Task: estimate the PBEsol result for a (11-20)-oriented intermetallic V₃Cr₂Ga surface (space group P-3m1) (no spin).
Answer: γ_surf 2.77 J/m²

Q: What does r²SCAN give for intermetallic NiSn₂ (space group Fm-3m)?
A: The relative energy of the rutile phase is 75 meV atom⁻¹.

In the lab, FeSbO2F2 (C2/c) shows a volume of 13.15 Å³/atom (293 K, diffraction).
Q: What does r2SCAN+U give for FeSbO2F2 (space group C2/c)?
A: The cell volume per atom is 13.3 A^3/atom.

Q: What does r²SCAN give for intermetallic Mn₆Fe₇ (space group R-3m)?
A: The bulk modulus is 118 GPa.

In experiments on YS (Fm-3m), the bulk modulus is 96.95 GPa.
Q: What does r²SCAN give for B1 yttrium monosulfide?
A: The bulk modulus is 100 GPa.

Task: estimate the r²SCAN result for intermetallic FeGa₄Al (space group I4/mcm).
Answer: net magnetization 0.28 μB per atom

Q: What does HSE06 give for MgAs₂ (magnesium arsenide) (space group I4₁22)?
A: The theoretical electronic band gap is 1.50 eV.

Q: What does r²SCAN give for the (11-23) face of Ti₈O₁₃ (titanium oxide) (space group R-3)?
A: The valence band maximum below the vacuum level is 3.70 eV.

Task: estimate the HSE06 result for LaNd₃O₆ (lanthanum neodymium oxide) (space group R-3).
Answer: cell volume per atom 17.5 A^3/atom

Q: What does r²SCAN give for the (131) surface of Sc4SnS2 (space group Cmcm)?
A: The γ_surf is 1.02 J/m².

When LaOs2 (Fd-3m) is measured, the volume is 19.29 Å³/atom (diffraction).
Q: What does r²SCAN give for cubic Laves phase LaOs₂?
A: The cell volume per atom is 19.2 A^3/atom.

Q: What does r²SCAN give for the (111) face of Co₃InC (cobalt indium carbide) (space group Pm-3m)?
A: The γ_surf is 1.97 J/m².

Task: estimate the r2SCAN+rVV10 result for the (0001) surface of NaSrBr3 (space group R-3).
Answer: valence band maximum below the vacuum level 8.07 eV

As measured, Tl2O3 (Ia-3) has a bulk modulus of 147 GPa (powder, equation of state).
Task: estimate the r²SCAN result for Tl2O3 (space group Ia-3).
Answer: bulk modulus 129 GPa

Q: What does AFQMC on cohesion (with the RPA's size correction) give for CaYBiSe₄ (calcium yttrium bismuth selenide) (space group P2/m)?
A: The cohesive energy from auxiliary-field quantum Monte Carlo is 4.29 eV atom⁻¹ and the correlation fraction of the cohesive energy (E_coh^corr/E_coh) is 40 %.

Task: estimate the r²SCAN result for half-Heusler ZrPdPb.
Answer: crystallographic density Dx 10.07 g/cm3, decomposition energy ΔEd (compound minus competing phases) -106 meV atom⁻¹ and E_coh per atom 4.84 eV atom⁻¹